DFT results

1. orthorhombic lead titanium tin oxide Pb3Ti2SnO9 in No. 35: DFT-PBE unit cell dimension a 5.476 Å, unit-cell edge length b 16.43 Å, unit cell dimension c 4.859 Å
2. tetragonal cesium silver oxide CsAgO in No. 139: DFT-PBEsol unit cell dimension a 10.14 Å, unit cell dimension c 6.145 Å, calculated density 5.397 g cm⁻³, ⟨dNN⟩ 2.340 Å, average nearest-neighbor distance around Cs (CN = 4) 3.015 Å; vs experiment: a = 10.243, c = 6.168 Å (diffraction); CsAgO (KAgO type, I-4): density = 5.26 g/cm³ (X-ray density)
3. orthorhombic CaPtGa intermetallic in No. 62: DFT-r2SCAN unit cell dimension a 7.094 Å, unit-cell edge length b 4.419 Å, unit cell dimension c 7.579 Å, calculated density 8.522 g cm⁻³, ⟨dNN⟩ 2.722 Å, separation of the closest pair of atoms 2.595 Å; vs experiment: a = 7.184, b = 4.429, c = 7.595 Å (diffraction, on the paper's own axes)
4. orthorhombic HfSiO4 in No. 65, substitutional Y impurity at the Hf site, 1-in-4 replacement: DFT-r2SCAN unit cell dimension a 6.363 Å, unit-cell edge length b 6.596 Å, unit cell dimension c 2.970 Å, average distance from the impurity site to the 6 nearest atoms 2.185 Å, per-atom volume change ΔV/V0 3.071 %
5. Ge2Si3 in C2/m, In substituting for Ge (next to 3 Ge and 1 Si), 1 in 12: DFT-r2SCAN unit cell dimension a 6.791 Å, unit-cell edge length b 3.924 Å, unit cell dimension c 16.25 Å, average distance from the impurity site to the 4 nearest atoms 2.549 Å, per-atom volume change ΔV/V0 1.491 %
6. WSSe in P-3m1, As substituting for Se, 1 in 8: PBE+D3(BJ) unit cell dimension a 3.226 Å, unit cell dimension c 12.30 Å, average distance from the impurity site to the 3 nearest atoms 2.552 Å, per-atom volume change ΔV/V0 -0.718 %
7. orthorhombic yttrium scandium indium nitride YSc2In2N5 in No. 44, substitutional O impurity at the N site (site 1 of 5), 1-in-15 replacement: DFT-r2SCAN unit cell dimension a 3.280 Å, unit-cell edge length b 4.693 Å, unit cell dimension c 16.34 Å, average distance from the impurity site to the 6 nearest atoms 2.357 Å, per-atom volume change ΔV/V0 0.101 %
8. anti-K2NiF4-type Ca4P2O, substitutional N impurity at the O site, 1-in-5 replacement: DFT-PBE unit cell dimension a 4.527 Å, unit cell dimension c 15.03 Å, average distance from the impurity site to the 4 nearest atoms 2.266 Å, per-atom volume change ΔV/V0 0.615 %
9. rhombohedral ordered In0.5Al1.5O3 in No. 146, substitutional Pb impurity at the In site, 1-in-4 replacement: DFT-PBEsol unit cell dimension a 4.993 Å, unit cell dimension c 13.34 Å, average distance from the impurity site to the 6 nearest atoms 2.312 Å, per-atom volume change ΔV/V0 1.289 %
10. CsInI2 in P-3m1: DFT-PBE unit cell dimension a 5.171 Å, unit cell dimension c 8.932 Å, calculated density 4.026 g cm⁻³, ⟨dNN⟩ 3.661 Å, separation of the closest pair of atoms 3.589 Å
11. trigonal tungsten nitride WN in No. 156: DFT-r2SCAN unit cell dimension a 2.899 Å, unit cell dimension c 6.422 Å
12. Co2PdNiGe4 in Pm: DFT-PBEsol unit cell dimension a 5.377 Å, unit-cell edge length b 3.377 Å, unit cell dimension c 5.978 Å, lattice angle β of the conventional cell 90.49 °